First-principles data

[r2SCAN+D4] RhAsTe in P213: magnetic moment = 0.00 μB per atom
[phonons alone in PBEsol, at 300 K] Th2Zn in I4/mcm: mean free path of electrons at 300 K = 3.9 nm
[PBEsol, fully quasi-harmonic] ZrBeB in I41md: mean linear thermal expansion at 300 K in the full quasi-harmonic approximation by PBEsol = 6.7 10⁻⁶/K
[an optimally tuned hybrid (PBE-based)] Ra3Ga3NbSi2O14 in P321: tuned share of exact exchange at short range = 24.9 %, spread of the Wannier function that it's tuned on = 1.13 Å²
[r2SCAN, of the electrons alone, at long wavelengths] monoclinic BaBiO3 in C2/m: refractive index = 2.903, birefringence = 0.123
[r2SCAN+rVV10] Hg5As2I4 in Cc: volume = 34.7 Å³ per atom
[r2SCAN+rVV10] Ba2NH (barium nitride hydride) in P63/mmc: volume = 22.6 Å³ per atom; vs measured: Ba2NH (R-3m): volume 23.97 Å³/atom (293 K, diffraction)
[a constant relaxation time in r2SCAN with spin-orbit coupling] SrCaSn in Pnma, temperature: 600, doping: 18: Seebeck coefficient with 10¹⁸ electrons per cm³ at 600 K from the bands alone = -454 μV/K, Seebeck coefficient with 10¹⁸ holes per cm³ at 600 K from the bands alone = 420 μV/K
[DFT-r2SCAN] Ni3PtBe4 in Im-3m: volume = 9.4 Å³ per atom
[DFT-r2SCAN] LuSF in P213: shear modulus = 43 GPa, Young's modulus = 112 GPa
[r2SCAN+rVV10] MgTlAs in F-43m: magnetic moment = 0.00 μB per atom
[DFT-r2SCAN] Li2O2 in P-62m: electronic permittivity = 2.74, lowest optical vibration = 107 cm⁻¹, highest vibration at Γ, with the longitudinal shift = 895 cm⁻¹, polar coupling factor 1/ε∞ − 1/ε0 = 0.245
[DFT-r2SCAN] Li2SrGeO4 (lithium strontium germanate) in I-42m: formation energy = -2.43 eV per atom
[DFT-r2SCAN] KMgScTe3 in Cmcm: static dielectric constant = 16.1
[r2SCAN+rVV10] Li2IrTlH6 in R-3: energy above competing phases = 43 meV/atom
[a symmetry test for piezoelectricity] HoCuS2 in Pnma: largest harvesting figure e31,f²/ε = 0.0 GPa, hydrostatic piezoelectric coefficient = 0.0 pC/N, largest piezoelectric shear coefficient = 0.0 pC/N, largest coupling of a shear thickness vibration = 0.0 %